First-principles data

With HISS+SOC, we obtain for Pb2Lu2O5 in P4/mmm a calculated band-gap energy of 1.32 eV. With r²SCAN, we obtain for Ti3W3Al2C4 in P3m1 a lattice constant a of 3.007 Å, a unit-cell edge length c of 18.71 Å, a theoretical density of 9.038 g/cm3, a ⟨dNN⟩ of 2.227 Å, a d_min(W–first shell) of 2.107 Å and a d_max from W to its first coordination shell of 2.127 Å. With HSE, we obtain for InTe in Pm-3m (at 3 GPa) an average volume per atom of 26.5 Å^3/atom. In experiments on InTe (Fm-3m) at ambient pressure, the volume is 29.22 Å³/atom (diffraction). With r²SCAN, we obtain for Zr4N3 in R3m (-0.8% (0001) biaxial strain) an average volume per atom of 13.7 Å^3/atom. Calculations on CsIO3 in R3m (-0.8% biaxial strain in the (0001) plane) with BLYP yield a calculated lowest direct bandgap of 2.579 eV. As measured, unstrained CsIO3 (R3m) has a band gap of 4.2 eV (powder). With r²SCAN, we obtain for Fe2CoNi9 in P4/mmm a net magnetic moment μ of 1.22 Bohr magnetons per atom. With HSE, we obtain for Li3VO4 in I-42m an enthalpy of formation of -2.47 eV atom⁻¹. Calculations on SrCo2SiGe in I4mm with TM yield an enthalpy of formation of -0.49 eV atom⁻¹. With r2SCAN+SOC, we obtain for FeRhCu2 in P4/mmm a density of states within about 0.2 eV of the Fermi energy of 0.604 states/eV per atom, a maximum spin magnetic moment on a single atom of 3.335 μ_B and a magnitude of the largest atomic orbital magnetic moment of 0.057 μ_B. Calculations on VSn2S3Te2Se in Cm with rev-vdW-DF2 yield an average volume per atom of 25.2 Å^3/atom. Calculations on In7Pb5 in Pmm2 with PET-MAD-S 1.6 (machine-learned potential) (remark: without LO-TO splitting) yield an ω_max(Γ) of 94 cm-1. Calculations on Co5Al in P4/mmm (on the lattice of Pt5Al) with GGA-PBEsol yield a ⟨dNN⟩ of 2.633 Å and an average of the 12 shortest interatomic distances from the Co site of 2.727 Å. Calculations on PbSnTe2 in Amm2 with r2SCAN+rVV10 yield an average volume per atom of 32.8 Å^3/atom. With MGGAC, we obtain for Ca2IrZnC in P4/mmm (at 5 GPa) a density of states within about 0.2 eV of the Fermi energy of 0.418 states/eV per atom. With rMS-RPBEl, we obtain for C20H8S2 in P21/c a calculated band-gap energy of 2.17 eV. Calculations on Ga4NP3 in P3m1 (+2% uniaxial strain along [1-100]) with r²SCAN yield a reflectance (589 nm) of 27.75 %, an index of refraction at 589 nm of 3.215, an imaginary part of the refractive index at 589 nm of 0.186, an index of refraction at 193 nm of 1.890 and an imaginary part of the refractive index at 193 nm of 2.789. Calculations on Mg2PbCl6 in P-31m with r²SCAN yield an average volume per atom of 25.1 Å^3/atom. Calculations on CaZnGa3 in I-4m2 with r²SCAN yield an incompressibility of 65 GPa. With TM, we obtain for CaNi2Ga in P63/mmc (remark: doubtful: it includes the strain energy of another functional's geometry) an enthalpy of formation of -0.31 eV atom⁻¹. With rVV10, we obtain for VPt3Se5Te3 in P3m1 a lattice constant a of 3.891 Å, a unit-cell edge length c of 21.62 Å, a theoretical density of 8.283 g/cm3 and a ⟨dNN⟩ of 2.626 Å. With GGA-PBEsol, we obtain for LuSiO in R-3m (+3.38% shear strain between [11-20] and [1-100]) a direction-averaged hole mass mh (harmonic mean) of 0.711 m_0, a strain energy Es of 3.762 meV atom⁻¹ and a τ of 2.241 GPa. With rVV10, we obtain for CsCl-type NpAs in Pm-3m a calculated band-gap energy of 0.00 eV. Calculations on GaSc3N3As in P3m1 with r²SCAN (remark: doubtful: the cell is unstable against strain in DFT) yield an elastic stiffness c11 of 160.9 GPa, an elastic stiffness c12 of 86.98 GPa, an elastic stiffness c13 of 94.05 GPa, an elastic stiffness c33 of 161.8 GPa and an elastic stiffness c44 of -23.94 GPa. With rigid-ion Morse (force field), we obtain for TiSn2O6 in P-31m an average volume per atom of 11.3 Å^3/atom. With SCC-DFTB+LJ (tight binding), we obtain for C52H32N6 in P-1 (at 1 GPa) a calculated lowest direct bandgap of 1.823 eV. With r²SCAN, we obtain for SnHg2STe2 in P3m1 a lowest q = 0 optical phonon frequency ν_opt (minus sign if imaginary) of 22.39 cm-1. Calculations on Ba2Ga2O5 in Imma with r²SCAN yield an enthalpy of formation of -2.50 eV atom⁻¹. Calculations on Ba2Bi2O5 in P21/c (+1.5% uniaxial strain parallel to [010]) with r²SCAN yield a direction-averaged hole mass mh (harmonic mean) of 1.489 m_0, a strain energy Es of 0.962 meV atom⁻¹ and an applied uniaxial stress (σ > 0 for tension) of 1.107 GPa. Calculations on CuInSe2 in R-3m (+3% (0001) biaxial strain, out-of-plane dimension fixed) with r²SCAN yield a ⟨dNN⟩ of 2.751 Å, a d_min(In–first shell) of 2.846 Å and a d_max from In to its first coordination shell of 2.846 Å. With GGA-PBEsol, we obtain for V7Zn in I4/mmm an average volume per atom of 13.0 Å^3/atom. With vdW-DF-C09, we obtain for Sn4Ge7C5 in Pm a density of states within about 0.4 eV of the Fermi energy of 0.270 states/eV per atom. With mBJ, we obtain for wolframite-type InVO4 (+2% (100) biaxial strain, out-of-plane dimension fixed) a direction-averaged hole mass mh (harmonic mean) of 1.672 m_0.